Computed values

crystal	symmetry	system	experiment	functional	remark	result
TiPt₂S₃Se₃	No. 156	-	-	HSE06+D3(BJ)	-	volume 19 Å³ per atom
CsRb₂ScP₂O₈	No. 164	-	-	HSE06	-	lowest optical phonon at the zone centre (negative if imaginary) 45.93 cm⁻¹
Ca2S3O3	C2	-	-	LDA	-	volume 16 Å³ per atom
HgZnSe₂	No. 186	-	-	PET-OMAD-S (machine-learned potential)	-	lowest optical phonon at the zone centre (negative if imaginary) 23.37 cm⁻¹; mean lattice thermal conductivity at 300 K 1.373 W/(m K); lattice thermal conductivity across the c axis at 300 K 1.557 W/(m K); lattice thermal conductivity along the c axis at 300 K 1.005 W/(m K); mean lattice thermal conductivity at 300 K with a single isotope of each element 1.385 W/(m K)
Cs₂Ag₂SiC₃	No. 25	-	-	r²SCAN	-	electron effective mass 0.58 electron masses
TiRhCu2	P4/mmm	-	-	HSE06	-	density of states within about 0.2 eV of the Fermi level 0.674 states/eV per atom; mean Fermi velocity 3.096 10⁵ m/s
MnAu₅	No. 189	sheared by +6.75% between the [0001] and [11̄00] axes	-	r²SCAN	-	density of states within about 0.2 eV of the Fermi level 0.332 states/eV per atom; spin polarisation near the Fermi level -19.10 %; largest spin moment on one atom 4.424 μB; energy relative to the unstrained cell 6.219 meV/atom; shear stress 1.688 GPa
Cu₄AlGaS₆	No. 8	-1.2% biaxial strain parallel to (001)	-	r²SCAN	-	lattice constant a 6.389 Å; lattice constant b 11.03 Å; lattice constant c 6.510 Å; density 4.203 g/cm³; mean distance to the nearest neighbour 2.249 Å; shortest distance from Al to its first shell of neighbours 2.239 Å
MgBeGe₂As₄	No. 82	in the MgBeSn₂As₄ lattice	-	HSE06	-	theoretical band gap 0.9 eV
NaBeAs	No. 194	-	-	r²SCAN+D3(BJ)	-	formation energy -0.5 eV per atom
Be2SbN3	Cmc21	-	-	PET-OMAD-S (machine-learned potential)	-	shear modulus (Hill average) 118.8 GPa; Young's modulus (Hill average) 288.8 GPa; Poisson's ratio (Hill average) 0.216; longitudinal speed of sound in a polycrystal 7.940 km/s; transverse speed of sound in a polycrystal 4.779 km/s; elastic Debye temperature 738.4 K
PbS₂ (lead(IV) sulfide)	No. 166	in the SnS₂ lattice	-	HSE06+D3(BJ)	-	theoretical smallest direct gap 0.889 eV
1T-vanadium diselenide	-	-	-	r²SCAN+rVV10	-	magnetic moment 0.4 μB per atom
FeS	P63/mmc	-	-	SCAN+rVV10	doubtful	mean Fermi velocity 2.509 10⁵ m/s
TiNbGe	No. 139	-	-	PBEsol	-	bulk modulus 155 GPa
Pd3AgCu2	P4/mmm	-	-	r²SCAN	-	formation energy -0.1 eV per atom
MgLa₂N₂	No. 139	-	-	PBEsol	-	resistivity times mean free path, ρλ (in the basal plane) 32.13 10⁻¹⁶ Ω m²; resistivity times mean free path, ρλ (along c) 11.52 10⁻¹⁶ Ω m²; Poisson's ratio (Hill average) 0.246; longitudinal speed of sound in a polycrystal 5.390 km/s; transverse speed of sound in a polycrystal 3.129 km/s; elastic Debye temperature 388.1 K
K2NiF4-type Ca2SiO4	I4/mmm	+1.6% uniaxial strain along [110]	-	HSE06	-	theoretical band gap 6.2 eV
Ba₃GeS₄O	No. 160	-	-	PBEsol	doubtful	hole mass (harmonic mean over directions) 1.025 m_e
Y₃AuZn₂	No. 123	-	-	HSE06	-	theoretical band gap 0.0 eV
HfZrS₄	No. 10	-	-	rVV10	-	lowest optical phonon at the zone centre (negative if imaginary) 21.04 cm⁻¹
NbSnPtS₆	No. 156	-	-	r²SCAN+D3(BJ)	-	theoretical band gap 0.0 eV
Al₄Se₃Po₂	No. 12	-	-	AM05	doubtful: it includes the strain energy of another functional's geometry	formation energy -0.4 eV per atom
Pt₄InGa₃Ge₄	No. 215	-	-	r²SCAN	-	lowest optical phonon at the zone centre (negative if imaginary) 68.06 cm⁻¹
Ti₆Al₃C₂N	No. 8	+2.4% biaxial strain parallel to (010)	-	r²SCAN	-	longest distance from C to its first shell of neighbours 2.142 Å; strain normal to the (010) plane -0.978 %
alpha-germanium telluride	No. 160	under 0.5 GPa	GeTe (R3m) at ambient pressure: thermal conductivity 7 W/(m K) (300 K), thermal conductivity 1.75 W/(m K) (polycrystal, 295 K, less the electrons' part, laser flash)	r²SCAN	-	lowest optical phonon at the zone centre (negative if imaginary) 102.5 cm⁻¹; mean lattice thermal conductivity at 300 K 3.637 W/(m K); lattice thermal conductivity along the c axis at 300 K 2.248 W/(m K); mean lattice thermal conductivity at 300 K with a single isotope of each element 3.745 W/(m K)
Li₂MgZnSb₂	No. 115	-	-	SOGGA	doubtful	mean electronic relative permittivity 12.44; long-wavelength refractive index (mean over directions) 3.527
NbRh₃Al₂	No. 123	in the NbRh₃Ga₂ lattice	-	HSE06	-	density of states within about 0.2 eV of the Fermi level 0.258 states/eV per atom
ZrMoCo₄	No. 216	-	-	r²SCAN+rVV10	-	density of states within about 0.2 eV of the Fermi level 1.577 states/eV per atom
Al₂PAs	No. 166	in the Ga₂PAs lattice	-	N12-SX	-	theoretical band gap 0.9 eV
Ga₃SnCN₃	No. 6	-	-	AM05	doubtful: the k-mesh, or the interpolation on it, may be too coarse	mean electronic relative permittivity 7.180
GaAl₃As₂Bi₂	No. 156	-	-	PET-MAD-S 1.6 (machine-learned potential)	without LO-TO splitting	highest zone-center phonon 349 cm⁻¹